[DFT-PBEsol] Ca₂Cu (Pnma, orthorhombic): density of states within about 0.4 eV of the Fermi level = 0.768 states/eV per atom
[DFT-PBEsol] LaYSc2O6 (P4/mmm), on the lattice of LaYAl2O6: mean distance to the nearest neighbour = 2.008 Å, mean distance from the Sc site to its 6 nearest neighbours = 1.863 Å
[DFT-r2SCAN] TiSnTaS6 (P3m1), +2% biaxial strain in the (0001) plane: calculated band gap = 0.00 eV
[rev-vdW-DF2] Li₅PS₄Cl₂ (Amm2, orthorhombic), uniaxial strain ∥ [010]: +1.5%, transverse dimensions constant: electron effective mass = 1.29 m_e
[DFT-PBEsol] Ti₆IrAg (Pm-3, cubic): density of states within about 0.2 eV of the Fermi level = 1.309 states/eV per atom
[PET-OMat-S (machine-learned potential)] TiW4 (R-3m): lowest optical phonon at the zone centre (negative if imaginary) = 152.3 cm⁻¹
[LDA (VWN)] NiPt (R-3m, rhombohedral): density of states within about 0.2 eV of the Fermi level = 1.639 states/eV per atom, mean Fermi velocity = 3.099 10⁵ m/s, spin polarisation near the Fermi level = -63.64 %, largest spin moment on one atom = 0.779 μB [measured: Ni0.5Pt0.5 (alloy, Fm-3m): ordered moment = 0.28 μB (for Ni, magnetic diffuse neutron scattering)]
[DFT-PBEsol] Ga3P2N (Cmc21), +2.4% uniaxial strain along [001], other dimensions held: electron effective mass = 0.12 m_e
[DFT-PBE] Pt2Rh (P-3m1) (remark: without LO-TO splitting): highest zone-center phonon = 198 cm-1
[LDA+U] ordered BaZr₀.₅Ti₀.₅O₃ (Amm2, orthorhombic), ε_[100] = -1%, uniaxial: hole mass (harmonic mean over directions) = 1.323 m_e
[DFT-PBEsol] ordered Ge₀.₅Si₂Sn₀.₅C₂ (Imm2, orthorhombic), -3% (001) biaxial strain (remark: doubtful): energy relative to the unstrained cell = 22.02 meV/atom
[WC] NiO (nickel(II) oxide), 2D sheet: work function = 4.89 eV